Calculated properties

When ordered AlAs<sub>0.5</sub>P<sub>0.5</sub> in No. 115 (superlattice with 4/4 periodicity) is calculated with DFT (PBEsol), the orientation-averaged phonon thermal conductivity at room temperature is 35.18 W/(m K), the κ<sub>L</sub> perpendicular to c at room temperature is 41.09 W/(m K), the lattice thermal conductivity κ<sub>L</sub> along c at room temperature is 23.37 W/(m K) and the κ<sub>l</sub>,avg (300 K, no isotope scattering) is 35.18 W/(m K). When zinc-blende CdS in No. 216 (at 0.5 gigapascals) is calculated with DFT (PBEsol), the orientation-averaged phonon thermal conductivity at room temperature is 15.33 W/(m K) and the κ<sub>l</sub>,avg (300 K, no isotope scattering) is 16.17 W/(m K). As measured, CdS (P63mc) at ambient pressure has a thermal conductivity of 20 W/(m K) (283 K, handbook value). We ran PET-MAD-S 1.6 (machine-learned potential) on rock-salt CaSe in No. 225 (biaxially strained by -2% in the (001) plane) and found that its orientation-averaged phonon thermal conductivity at room temperature is 17.20 W/(m K), its κ<sub>L</sub> perpendicular to c at room temperature is 18.99 W/(m K), its lattice thermal conductivity κ<sub>L</sub> along c at room temperature is 13.64 W/(m K) and its κ<sub>l</sub>,avg (300 K, no isotope scattering) is 18.58 W/(m K). We ran DFT (PBEsol) on cubic KTaO<sub>3</sub> (remark: doubtful) and found that its orientation-averaged phonon thermal conductivity at room temperature is 13.84 W/(m K) and its κ<sub>l</sub>,avg (300 K, no isotope scattering) is 13.92 W/(m K). Experiment gives it a thermal conductivity of 13.1 W/(m K) (300 K). We ran PET-MAD-S 1.6 (machine-learned potential) on wurtzite BN (at 6 gigapascals) and found that its orientation-averaged phonon thermal conductivity at room temperature is 740.1 W/(m K), its κ<sub>L</sub> perpendicular to c at room temperature is 750.2 W/(m K), its lattice thermal conductivity κ<sub>L</sub> along c at room temperature is 720.0 W/(m K) and its κ<sub>l</sub>,avg (300 K, no isotope scattering) is 1310 W/(m K). Experiment gives BN (P63/mmc) at ambient pressure a thermal conductivity of 3.3 W/(m K) (along c, 295 K, thermoreflectance). Experiment gives BN (phase not stated) at ambient pressure a thermal conductivity of 390 W/(m K) (in the basal plane, 300 K, pyrolytic, parallel to layers, 95.6% dense). Experiment gives BN (zincblende, F-43m) at ambient pressure a thermal conductivity of 7.6 W/(cm K) (298 K). When zinc-blende GaAs in F-43m (+1.5% shear strain between [110] and [001]) is calculated with PET-MAD-S 1.6 (machine-learned potential), the orientation-averaged phonon thermal conductivity at room temperature is 37.54 W/(m K) and the κ<sub>l</sub>,avg (300 K, no isotope scattering) is 38.41 W/(m K). In the lab, unstrained GaAs (F-43m) shows a thermal conductivity of 48 W/(m K) (rounded guide value). When Ti<sub>2</sub>Pt<sub>2</sub>GeSi in No. 115 ([001], [110] shear strain component = +2.25%) is calculated with PET-OMAD-S (machine-learned potential), the orientation-averaged phonon thermal conductivity at room temperature is 22.46 W/(m K), the κ<sub>L</sub> perpendicular to c at room temperature is 22.74 W/(m K), the lattice thermal conductivity κ<sub>L</sub> along c at room temperature is 21.91 W/(m K) and the κ<sub>l</sub>,avg (300 K, no isotope scattering) is 23.09 W/(m K). We ran PET-OMAD-S (machine-learned potential) on antifluorite Na2Se in Fm-3m (-3% uniaxial strain along [001]) and found that its orientation-averaged phonon thermal conductivity at room temperature is 3.805 W/(m K), its κ<sub>L</sub> perpendicular to c at room temperature is 3.833 W/(m K), its lattice thermal conductivity κ<sub>L</sub> along c at room temperature is 3.749 W/(m K) and its κ<sub>l</sub>,avg (300 K, no isotope scattering) is 3.841 W/(m K). When LaSF in P4/nmm is calculated with PET-OMat-S+D3(BJ) (machine-learned potential), the orientation-averaged phonon thermal conductivity at room temperature is 5.038 W/(m K), the κ<sub>L</sub> perpendicular to c at room temperature is 5.211 W/(m K), the lattice thermal conductivity κ<sub>L</sub> along c at room temperature is 4.692 W/(m K) and the κ<sub>l</sub>,avg (300 K, no isotope scattering) is 5.045 W/(m K). When Na2O in Fm-3m (at 10 GPa) is calculated with PET-OMAD-S (machine-learned potential), the orientation-averaged phonon thermal conductivity at room temperature is 20.13 W/(m K) and the κ<sub>l</sub>,avg (300 K, no isotope scattering) is 20.13 W/(m K). We ran PET-MAD-S 1.6+D3(BJ) (machine-learned potential) on rock-salt SrS in No. 225 and found that its orientation-averaged phonon thermal conductivity at room temperature is 14.70 W/(m K) and its κ<sub>l</sub>,avg (300 K, no isotope scattering) is 14.82 W/(m K). We ran PET-OMat-S (machine-learned potential) on InP and found that its orientation-averaged phonon thermal conductivity at room temperature is 66.31 W/(m K) and its κ<sub>l</sub>,avg (300 K, no isotope scattering) is 66.94 W/(m K). Experiment gives it a thermal conductivity of 0.7 W/(cm K) (zincblende, 300 K).